Sc4AuAg2Cd intermetallic (space group R-3m, no. 166) by r2SCAN+D3(BJ) => calculated VBM–CBM gap 0.00 eV
Sr3Zn (space group P4/mmm) by BEEF-vdW => calculated VBM–CBM gap 0.00 eV
molybdenum monophosphide (space group P-6m2, no. 187) by MACE-MPA-0 (machine-learned potential) => E_f -0.67 eV atom⁻¹
cobalt platinum palladium silicide Co2PtPdSi2 (space group P-4m2, no. 115) by BEEF-vdW (remark: doubtful: it includes the strain energy of another functional's geometry) => E_f -0.38 eV atom⁻¹
zinc-blende mercury(II) selenide by SG4 => V/N 29.0 Å³ per atom [measured: volume = 27.98 Å³/atom (diffraction)]
Zr8NiPtAlGa (space group P422), 1 + 1 superlattice by SevenNet-l3i5 (machine-learned potential) => V/N 20.3 Å³ per atom
LaYIr2As2 (space group Pmm2), 2 + 2 superlattice by DFT (r2SCAN) => DOS near E_F (about ±0.4 eV) 0.536 states/eV per atom
barium cobalt gallium arsenide BaCo2GaAs (space group Cmme, no. 67), m/n superlattice, m = 2, n = 2 by v2-sregTM => DOS near E_F (about ±0.4 eV) 0.672 states/eV per atom, electron spin polarization in an energy window around E_F 5.67 %, largest on-site spin moment 0.413 μB
NbGeO4 (space group Cmmm, no. 65), m/n superlattice, m = 1, n = 1 by RPA@r2SCAN => E_f -2.24 eV atom⁻¹
MnMoCo2Ni4 intermetallic (space group P4/mmm, no. 123), m/n superlattice, m = 1, n = 1 by WC (remark: doubtful: it includes the strain energy of another functional's geometry) => E_f -0.04 eV atom⁻¹
Ba2Cu2AsSb (space group Pmma, no. 51) by PET-OMat-S (machine-learned potential) => G_VRH 30.69 GPa, E_VRH 76.11 GPa, max. Γ phonon freq. (computed cell) 176.4 cm⁻¹, Poisson's ratio ν_H in the Hill approximation 0.240, aggregate compressional wave velocity V_P 3.871 km s⁻¹, aggregate shear-wave velocity V_S 2.265 km s⁻¹
InBiTeSe (space group P3m1, no. 156), m/n superlattice, m = 3, n = 3 by hybrid DFT (HSE06) => E_f -0.33 eV atom⁻¹